crystal; symmetry; case; experimental value; functional; remark; result
CaB₂PtO₆; R-3; +1.5% biaxial strain in the (10-10) plane; -; SevenNet-l3i5 (machine-learned potential); -; volume 11.2 Å³/atom
GeY₂S₄; I-4m2; -; -; DFT (PBEsol); -; volume 22.8 Å³/atom
ordered Si₀.₅Sn₀.₅; Pmma; -1.6% biaxial strain in the (001) plane; -; PBE0; -; calculated band gap 0.00 eV
Ti₂CN; P4/mmm; on the lattice of Zr2CN; unstrained Ti2CN (alloy, Fm-3m): Young's modulus = 430 GPa (sound velocity); SevenNet-0 (machine-learned potential); -; "shear modulus (Hill average) 64.35 GPa; Young's modulus (Hill average) 154.6 GPa; elastic constant C11 185.9 GPa; elastic constant C12 10.16 GPa; elastic constant C13 59.18 GPa; elastic constant C33 146.9 GPa"
SrFePt; Imma; -2.4% uniaxial strain along [100]; -; PET-OMat-S (machine-learned potential); -; "energy relative to the unstrained cell 3.721 meV/atom; uniaxial stress, positive in tension -2.505 GPa"
LiTl; Fd-3m; on the lattice of LiCd; -; DFT-LDA; doubtful; mean Fermi velocity 8.857 10⁵ m/s
SbI3Cl8; P-1; +1% uniaxial strain along [100], other dimensions held; -; PBE+D3(BJ); -; lowest optical phonon at the zone centre (negative if imaginary) 36.78 cm⁻¹
ordered Ge₁.₅Si₁.₅N₄; R3; -; -; PET-OMAD-S (machine-learned potential); -; bulk modulus 223 GPa
CdZn3Te4; Amm2; -; -; DFT (PBEsol); -; hole mass (harmonic mean over directions) 0.174 m_e
ordered GeZr₀.₅Ti₀.₅O₃; P4/mmm; -; -; DFT (PBEsol); -; formation energy -2.09 eV/atom
Cu₂MgHfSe₄; P-3m1; -; -; DFT (PBEsol); -; formation energy -0.54 eV/atom
Sr₂ZrRuO₆; P4/mbm; -1% uniaxial strain along [110]; -; MACE-MPA-0 (machine-learned potential); -; volume 13.4 Å³/atom